HSEsol run on zinc-blende indium phosphide, [001]–[110] shear strain: +5.4% finished: lowest Γ-point phonon frequency excluding acoustic modes (imaginary reported as negative) = 303.4 1/cm
BEEF-vdW run on In2Ga2AlP5 (space group R3m) finished: formation enthalpy = -0.35 eV per atom
PBEsol run on Ag2ZnPbTe4 (space group I-42m) finished: average volume per atom = 31.9 Å3/atom
PBEsol run on orthorhombic AuLaOS (space group Cmme) finished: hole conductivity effective mass (directional harmonic mean) = 0.268 m_0, G_VRH = 33.96 GPa, E_VRH = 89.96 GPa, Poisson's ratio (Voigt–Reuss–Hill average) = 0.324, longitudinal wave speed cL in a polycrystal = 3.927 km/s
PBEsol run on CaPbGa2O5 (space group Cm) finished: volumetric mass density = 6.710 g/cm^3, mean distance to the closest neighbouring atom = 2.005 Å, unit-cell parameter a = 7.934 Å, lattice constant b = 14.67 Å, c-axis lattice parameter = 5.525 Å, lattice angle β of the conventional cell = 134.1 °
AM05 run on 2H-silicon carbide finished: average volume per atom = 10.3 Å3/atom [experiment: volume 10.34 Å³/atom (diffraction)]
vdW-DF-cx run on monoclinic InN5Sc2Y2 (space group C2/m) finished: computed minimum direct band gap = 1.251 eV
PBEsol run on monoclinic CGe2Si4Sn (space group Pm) finished: near-Fermi-level density of states (DOS, window half-width ≈ 0.2 eV) = 0.136 states/eV per atom